Lattice constant a: theory against experiment

BaAg2SiS4 (I-42m). Calculations give 6.763 Å with HSE06. Measurements give 6.751 Å (powder X-ray diffraction) and 6.756 Å (single crystal, 277 K, single-crystal XRD).

GdCr4Al8 (I4/mmm). Calculations give 8.958 Å with PBE+U. Measurements give 8.967 Å (CeMn4Al8 type).

Na2Cs (P63/mmc). Calculations give 7.67 Å with PBEsol. Experiment gives 7.861 Å (hexagonal Laves-type, 223 K).

CoSn2 (I4/mcm). Calculations give 6.377 Å with PBE, 6.278 Å with PBEsol and 6.311 Å with r2SCAN. Experiment gives 6.36 Å (CuAl2 type, X-ray diffraction).

CeMn2Ge2 (I4/mmm). Calculations give 3.936 Å with PBEsol. Experiment gives 4.117 Å (ThCr2Si2-type tetragonal, 4 K, neutron powder diffraction) and 4.135 Å (ThCr2Si2 type, powder, X-ray diffraction).

γ-In2Se3. Calculations give 7.149 Å with PBEsol. Experiment gives 7.11 Å (hexagonal), 7.129 Å and 7.129 Å (γ (hexagonal)).

Ag6Mo2O7F3Cl (P3m1). Calculations give 7.443 Å with r2SCAN and 7.408 Å with PBEsol. Experiment gives 7.449 Å (diffraction).

ThZn4 (I4/mmm). Calculations give 4.254 Å with r2SCAN. In the lab it is 4.273 Å (body-centred tetragonal) and 4.26 Å (BaAl4 type).

Zn4InAlO7 (P63/mmc). Calculations give 3.25 Å with r2SCAN and 3.288 Å with PBE. In the lab it is 3.277 Å ((1,4)-type).

V (Im-3m). Calculations give 2.954 Å with HSEsol, 2.926 Å with LDA, 3.076 Å with LAK, 2.981 Å with PBE0, 2.974 Å with SCAN, 3 Å with BEEF-vdW, 2.997 Å with PBE and 2.959 Å with PBEsol. In the lab it is 3.04 Å (bcc, 298 K), 3.03 Å (bcc), 3.04 Å (cubic) and 3.026 Å.

α-Ti2O3. Calculations give 5.199 Å with vdW-DF2, 5.162 Å with LAK, 5.103 Å with PBE, 5.191 Å with HSE06, 5.095 Å with r2SCAN, 4.994 Å with LDA, 5.077 Å with optB86b-vdW and 5.081 Å with r2SCAN+D3. Measurements give 5.149 Å (corundum, 298 K), 5.15 Å (α-Al2O3 type) and 5.14 Å (D5_1 type (corundum)).

rhombohedral YOCl. Calculations give 3.778 Å with HSE06+D3 and 3.784 Å with r2SCAN+D3(BJ). Experiment gives 3.776 Å (trigonal, YOF type, single crystal).